Simulation summary

We ran PET-OMAD-S+D3(BJ) (machine-learned potential) on ordered In0.5Ga0.5N (R-3m, rhombohedral) and found that its elastic constant C44 is 106.1 GPa, its Poisson's ratio (Hill average) is 0.278, its longitudinal speed of sound in a polycrystal is 6.483 km/s, its transverse speed of sound in a polycrystal is 3.592 km/s and its elastic Debye temperature is 539.5 K.
When ErCoAgB2 (I-4m2, tetragonal) is calculated with MACE-MPA-0 (machine-learned potential), the elastic constant C44 is 3.87 GPa and the Poisson's ratio (Hill average) is 0.407.
We ran GGA-PBEsol on niobium monoarsenide (I41md, tetragonal) and found that its elastic constant C44 is 92.56 GPa, its Poisson's ratio (Hill average) is 0.272, its longitudinal speed of sound in a polycrystal is 6.125 km/s, its transverse speed of sound in a polycrystal is 3.427 km/s and its elastic Debye temperature is 440.3 K. When it is measured, the Debye temperature is 450 K (Weyl semimetal phase, single crystal, calorimetric, thermal relaxation calorimetry).
We ran MACE-MPA-0 (machine-learned potential) on PtCuAl4 (P4/mmm, tetragonal) and found that its elastic constant C44 is 40.94 GPa.
When HfCrCN (R3m, rhombohedral) is calculated with MACE-MPA-0 (machine-learned potential), the elastic constant C44 is 127.3 GPa, the Poisson's ratio (Hill average) is 0.280, the longitudinal speed of sound in a polycrystal is 6.108 km/s, the transverse speed of sound in a polycrystal is 3.374 km/s and the elastic Debye temperature is 519.6 K.
We ran PET-MAD-S 1.6 (machine-learned potential) on YScN2 (P3m1, trigonal) and found that its elastic constant C44 is 137.4 GPa, its Poisson's ratio (Hill average) is 0.179, its longitudinal speed of sound in a polycrystal is 8.133 km/s, its transverse speed of sound in a polycrystal is 5.085 km/s and its elastic Debye temperature is 709.5 K.
We ran PET-MAD-S 1.6 (machine-learned potential) on LiSbS2 (R-3m) and found that its elastic constant C44 is 25.23 GPa, its Poisson's ratio (Hill average) is 0.245, its longitudinal speed of sound in a polycrystal is 4.579 km/s, its transverse speed of sound in a polycrystal is 2.660 km/s and its elastic Debye temperature is 321.8 K.
When YCd4SbO4 (P4/mmm, tetragonal) (same cell size and shape as YCd4AsO4) is calculated with GGA-PBE, the elastic constant C44 is 29.54 GPa, the Poisson's ratio (Hill average) is 0.357, the longitudinal speed of sound in a polycrystal is 4.505 km/s, the transverse speed of sound in a polycrystal is 2.122 km/s and the elastic Debye temperature is 274.3 K.
When ordered Mg0.5Hg0.5O (P3m1, trigonal) is calculated with MACE-MPA-0 (machine-learned potential), the elastic constant C44 is 9.63 GPa, the Poisson's ratio (Hill average) is 0.392, the longitudinal speed of sound in a polycrystal is 3.942 km/s, the transverse speed of sound in a polycrystal is 1.663 km/s and the elastic Debye temperature is 226.8 K.
When Sn5Ge4Pb (R3m) is calculated with SevenNet-l3i5 (machine-learned potential), the elastic constant C44 is 7.85 GPa.
When B2 nickel monoaluminide is calculated with GGA-PBEsol, the elastic constant C44 is 127.9 GPa. In the lab, it shows a C44 of 112.1 GPa (B2).
When GaAlP2 (R3m) (on the lattice of GaAlAs2) is calculated with PET-OMat-S+D3(BJ) (machine-learned potential), the elastic constant C44 is 40.68 GPa, the Poisson's ratio (Hill average) is 0.138, the longitudinal speed of sound in a polycrystal is 6.101 km/s, the transverse speed of sound in a polycrystal is 3.955 km/s and the elastic Debye temperature is 455.2 K.
We ran GGA-PBE on rock-salt LuSe (Fm-3m) and found that its elastic constant C44 is 3.57 GPa and its Poisson's ratio (Hill average) is 0.379.
We ran PET-OMat-S (machine-learned potential) on Hf2RuN3 (I4/mmm, tetragonal) and found that its elastic constant C44 is 75.03 GPa, its Poisson's ratio (Hill average) is 0.296, its longitudinal speed of sound in a polycrystal is 5.696 km/s, its transverse speed of sound in a polycrystal is 3.067 km/s and its elastic Debye temperature is 455.0 K.
We ran MACE-MPA-0 (machine-learned potential) on Ge3SSe2 (P-3m1, trigonal) and found that its elastic constant C44 is 53.01 GPa.
When BaAg2S2 (P-3m1, trigonal) is calculated with PET-OMAD-S+D3(BJ) (machine-learned potential), the elastic constant C44 is 10.89 GPa, the Poisson's ratio (Hill average) is 0.374, the longitudinal speed of sound in a polycrystal is 3.818 km/s, the transverse speed of sound in a polycrystal is 1.713 km/s and the elastic Debye temperature is 205.6 K.
When ordered In0.5Al0.5Sb (P-4m2, tetragonal) is calculated with PET-MAD-S 1.6 (machine-learned potential), the elastic constant C44 is 29.98 GPa, the Poisson's ratio (Hill average) is 0.291, the Vickers hardness (empirical estimate) is 3.403 GPa, the longitudinal speed of sound in a polycrystal is 3.916 km/s, the transverse speed of sound in a polycrystal is 2.127 km/s and the elastic Debye temperature is 222.3 K.
When TlAuP2 (R3m, rhombohedral) is calculated with MACE-MPA-0 (machine-learned potential), the elastic constant C44 is 7.00 GPa, the Poisson's ratio (Hill average) is 0.411, the longitudinal speed of sound in a polycrystal is 2.968 km/s, the transverse speed of sound in a polycrystal is 1.152 km/s and the elastic Debye temperature is 133.7 K.
We ran GGA-PBEsol on strontium (Im-3m, cubic) and found that its elastic constant C44 is 16.04 GPa and its Poisson's ratio (Hill average) is 0.259. When Sr (α (A1), Fm-3m) is measured, the Poisson's ratio is 0.28 (298 K).
When Ca2Y2CP2 (P-6m2, hexagonal) is calculated with PET-MAD-S 1.6 (machine-learned potential), the elastic constant C44 is 20.09 GPa.
We ran PET-MAD-S 1.6 (machine-learned potential) on Ti2WC2Si (P63mc) and found that its elastic constant C44 is 171.5 GPa.
We ran PET-MAD-S 1.6 (machine-learned potential) on PbGe5C6 (P3m1) and found that its elastic constant C44 is 102.7 GPa, its Poisson's ratio (Hill average) is 0.198, its longitudinal speed of sound in a polycrystal is 6.895 km/s, its transverse speed of sound in a polycrystal is 4.231 km/s and its elastic Debye temperature is 592.2 K.
We ran PET-OMAD-S (machine-learned potential) on Bi3Sb2Te5 (R-3m, rhombohedral) and found that its elastic constant C44 is 26.35 GPa, its Poisson's ratio (Hill average) is 0.379, its longitudinal speed of sound in a polycrystal is 2.795 km/s, its transverse speed of sound in a polycrystal is 1.234 km/s and its elastic Debye temperature is 131.9 K.
We ran CHGNet 0.3.0 (machine-learned potential) on Pt3TeO6 (R3, rhombohedral) (remark: doubtful: it relaxed to a cell whose proportions differ from the given one's by over 8%) and found that its elastic constant C44 is 4.66 GPa and its Poisson's ratio (Hill average) is 0.306.
When In2AlSb3 (I-4m2, tetragonal) is calculated with PET-OMat-S (machine-learned potential), the elastic constant C44 is 27.60 GPa, the Poisson's ratio (Hill average) is 0.282, the Vickers hardness (empirical estimate) is 3.063 GPa, the longitudinal speed of sound in a polycrystal is 3.648 km/s, the transverse speed of sound in a polycrystal is 2.010 km/s and the elastic Debye temperature is 205.3 K.
When RbSrBr2I (P4/mmm, tetragonal) is calculated with PET-OMAD-S (machine-learned potential), the elastic constant C44 is 2.75 GPa.
We ran DFT-LDA on Cu (Fm-3m) and found that its elastic constant C44 is 97.99 GPa, its Poisson's ratio (Hill average) is 0.348, its longitudinal speed of sound in a polycrystal is 5.304 km/s, its transverse speed of sound in a polycrystal is 2.560 km/s and its elastic Debye temperature is 385.3 K. Experiment gives Cu (Fm-3m) a C44 of 75.7 GPa (single crystal, 298 K), a Poisson's ratio of 0.36 (commercially pure), a longitudinal speed of sound of 4759 m/s, or 4.759 km/s (annealed), a transverse speed of sound of 2260 m/s (mean value) and a Debye temperature of 315 K (3-layer polytype, calorimetric, Debye curve matched to heat capacity at half of 3R).
When Ti7Ag3Al4 (P4mm, tetragonal) is calculated with MACE-MPA-0 (machine-learned potential), the elastic constant C44 is 91.65 GPa.
When SnSi4Ge5 (R3m) is calculated with GFN1-xTB (tight binding), the elastic constant C44 is 29.01 GPa, the Poisson's ratio (Hill average) is 0.300, the Vickers hardness (empirical estimate) is 5.003 GPa, the longitudinal speed of sound in a polycrystal is 5.308 km/s, the transverse speed of sound in a polycrystal is 2.839 km/s and the elastic Debye temperature is 327.3 K.
When CdHgSSe (P3m1, trigonal) is calculated with GGA-PBE (remark: doubtful), the elastic constant C44 is 12.29 GPa, the Poisson's ratio (Hill average) is 0.363, the longitudinal speed of sound in a polycrystal is 3.260 km/s, the transverse speed of sound in a polycrystal is 1.513 km/s and the elastic Debye temperature is 166.2 K.
When Li2MnCoP2 (P-4m2, tetragonal) is calculated with MACE-MPA-0 (machine-learned potential), the elastic constant C44 is 35.06 GPa, the Poisson's ratio (Hill average) is 0.245, the longitudinal speed of sound in a polycrystal is 5.759 km/s, the transverse speed of sound in a polycrystal is 3.349 km/s and the elastic Debye temperature is 465.5 K.
When Sr6CN2Se (P4/mmm, tetragonal) is calculated with SevenNet-0 (machine-learned potential), the elastic constant C44 is 20.29 GPa.